Computed values

As measured, bulk IrTiGe (Pnma) has a band gap of 0 eV (a metal, no gap). According to HSE06, the IrTiGe(001) surface (space group Pnma) (3.7 Å film) has a calculated bandgap energy of 0.00 eV.